Computed values

formula	space group	system	functional	remark	volume [Å³ per atom]	experiment
MgCd2HgTe4	P3m1	P3m1 order with 30% unlike pairs	SevenNet-0 (machine-learned potential)	-	36.1	-
triclinic Li<sub>2</sub>SOH<sub>2</sub>	P1	P1 order with 58% unlike pairs	HSE	-	11.4	-
tetragonal Sn<sub>3</sub>CuPd<sub>12</sub>	P4/mmm	-	MACE-MPA-0 (machine-learned potential)	-	16.2	-
tetragonal Cu<sub>2</sub>SrGeSe<sub>4</sub>	I-42m	-	r²SCAN	-	23.6	-
orthorhombic Ru<sub>2</sub>BaGe<sub>2</sub>	Fddd	-	SevenNet-l3i5 (machine-learned potential)	-	22.1	-
hexagonal GaFe<sub>2</sub>C	P-6m2	-	GGA-PBEsol	-	10.3	-
AgFeRh4Al2	P4/mmm	-	r²SCAN	-	13.9	-
chalcopyrite CuGaTe2	I-42d	+1.5% uniaxial strain along [100]	PET-OMat-S (machine-learned potential)	-	28.3	-
Ti2Pt3S4Se6	P3m1	at 4 GPa	rev-vdW-DF2	-	19.0	-
triclinic Pd<sub>4</sub>Mn	P-1	+1% uniaxial strain along [010]	PET-OMat-S (machine-learned potential)	-	15.3	-
Ba2Ag6In	P-3m1	-	r2SCAN+D4+SOC	-	24.6	-
tetragonal Rh<sub>2</sub>NpGe<sub>2</sub>	I4/mmm	+4.5% uniaxial strain along [001]	r²SCAN	-	18.3	-
orthorhombic Cl (elemental chlorine)	Fmmm	-	PET-MAD-S 1.6+D3(BJ) (machine-learned potential)	doubtful: it relaxed to a cell whose proportions differ from the given one's by over 8%	28.2	Cl (Cmce): volume 28.35 Å³/atom (100 K, diffraction)
orthorhombic C<sub>4</sub>H<sub>12</sub>Si	Pnma	at 8 GPa	PET-OMat-S+D3(BJ) (machine-learned potential)	-	6.5	-
cubic Ti<sub>2</sub>FeS<sub>4</sub>	Fd-3m	at 6 GPa	GGA-PBEsol	-	16.2	-
orthorhombic AsS (arsenic(II) sulfide)	Cmc2<sub>1</sub>	-	rev-vdW-DF2	-	20.8	AsS (P21/c): volume 24.96 Å³/atom (293 K, diffraction)
monoclinic VNbMn<sub>2</sub>O<sub>8</sub>	P2/m	-	GGA-PBEsol	-	9.9	-
orthorhombic InBr (indium monobromide)	Cmcm	-3% biaxial strain in the (010) plane	AM05	-	30.5	unstrained InBr (Cmcm): volume 32.67 Å³/atom (diffraction)
trigonal AgAlS<sub>2</sub> (silver aluminum disulfide)	P3m1	+1% uniaxial strain along [11-20]	PET-OMat-S (machine-learned potential)	doubtful: this method may have relaxed the cell to another structure than the given one	19.0	unstrained AgAlS2 (P3m1): volume 18.14 Å³/atom (diffraction)
CoPt5	Cmmm	-	PET-OMat-S (machine-learned potential)	-	15.0	-
Cu7PtAu	Imm2	-	GGA-PBEsol	-	12.5	-
triclinic C<sub>4</sub>H<sub>6</sub>O<sub>2</sub>S<sub>2</sub>	P-1	at 6 GPa	rVV10	-	8.6	C4H6O2S2 (P-1) at ambient pressure: volume 10.92 Å³/atom (153 K, diffraction)
tetragonal GaPt<sub>6</sub>Ge	I-42m	-	HSE	-	15.0	-
tetragonal LiEuTeF	P4/nmm	-	HSE	-	22.0	-
monoclinic NbBi<sub>2</sub>LiO<sub>6</sub>	P2<sub>1</sub>/c	-	GGA-PBEsol	-	12.6	-
tetragonal ZnAgGd<sub>2</sub>	P4/mmm	-2% biaxial strain in the (001) plane	HSE	-	23.9	-
orthorhombic OsMn<sub>5</sub>	Amm2	-	r2SCAN+rVV10	-	11.0	-
orthorhombic MoTi<sub>5</sub>	Amm2	-	PET-OMat-S (machine-learned potential)	-	16.9	-
TaRu	Imma	-	GGA-PBEsol	-	15.6	TaRu (P4/mmm): volume 15.37 Å³/atom (diffraction)
Y2Co6Al3B	P-6m2	-1% uniaxial strain along [0001]	r²SCAN	doubtful	13.7	-
rhombohedral Mg<sub>7</sub>S<sub>2</sub>Se<sub>2</sub>Te<sub>3</sub>	R3m	-2.25% biaxial strain in the (11-20) plane	GGA-PBEsol	-	27.3	-
orthorhombic PdPtBa<sub>2</sub>Si<sub>4</sub>	Amm2	-	MACE-MPA-0 (machine-learned potential)	-	22.6	-